Simulation summary

When NiSi3P4 (No. 121) (at 6 GPa) is calculated with PBE, the volume is 17 A^3/atom. In the lab, NiSi3P4 (I-42m) at ambient pressure shows a volume of 17.22 Å³/atom (diffraction). We ran PBEsol on Ni3Co3Fe2 (No. 99) and found that its volume is 11 A^3/atom. We ran optB88-vdW on ringwoodite (Mg2SiO4) and found that its volume is 10 A^3/atom. Experiment gives it a volume of 9.36 Å³/atom (diffraction). We ran PBE on Co3FeS8 (No. 148) (+2% biaxial strain in the (0001) plane) and found that its volume is 14 A^3/atom. We ran Stillinger-Weber (force field) on HgCdTe2 (No. 156) and found that its volume is 34 A^3/atom. We ran r²SCAN on Na4SnO3 (Cc) (-2.4% biaxial strain in the (100) plane) and found that its volume is 16 A^3/atom. We ran r²SCAN on WTa (No. 65) and found that its volume is 17 A^3/atom. When NbCrN2 (Pmm2) is calculated with PBEsol, the volume is 9 A^3/atom. When AlInPSb (No. 25) (+2.4% uniaxial strain along [001]) is calculated with r²SCAN, the volume is 27 A^3/atom. When CSi7 (No. 156) is calculated with r²SCAN, the volume is 18 A^3/atom. When Cd2SSe (No. 156) (at 1 GPa) is calculated with PBEsol, the volume is 26 A^3/atom. We ran PBEsol on SnHfO4 (No. 123) (at 8 GPa) and found that its volume is 10 A^3/atom. When FePtNi6 (Cmcm) is calculated with EAM (force field), the volume is 11 A^3/atom. We ran PET-OMat-S (machine-learned potential) on VTaN2 (No. 174) and found that its volume is 11 A^3/atom. When cubic LiI is calculated with PET-MAD-S 1.6 (machine-learned potential), the volume is 27 A^3/atom. Measurements on it find a volume of 27.00 Å³/atom (diffraction). When Cr2TiZrN4 (No. 10) is calculated with MACE-MPA-0 (machine-learned potential), the volume is 10 A^3/atom. We ran r2SCAN+D3(BJ)-ATM on AsGaSe2Te (No. 160) and found that its volume is 24 A^3/atom. We ran PBE on NiCo3Si8 (No. 166) (+3% biaxial strain in the (0001) plane) and found that its volume is 13 A^3/atom. When B2 InPd is calculated with PW91, the volume is 18 A^3/atom. We ran GFN1-xTB (tight binding) on B4NP2As (No. 38) (at 8 GPa) and found that its volume is 10 A^3/atom. When TiCo2Al (P4/mmm) (+1% biaxial strain in the (110) plane) is calculated with MACE-MPA-0 (machine-learned potential), the volume is 12 A^3/atom. We ran r²SCAN on Fe2Hf (No. 227) and found that its volume is 14 A^3/atom. We ran MACE-MPA-0 (machine-learned potential) on GaInPAs (No. 160) (+0.75% biaxial strain in the (0001) plane) and found that its volume is 25 A^3/atom. When BiVTe4 (P-6m2) is calculated with PBE+D3(BJ), the volume is 27 A^3/atom.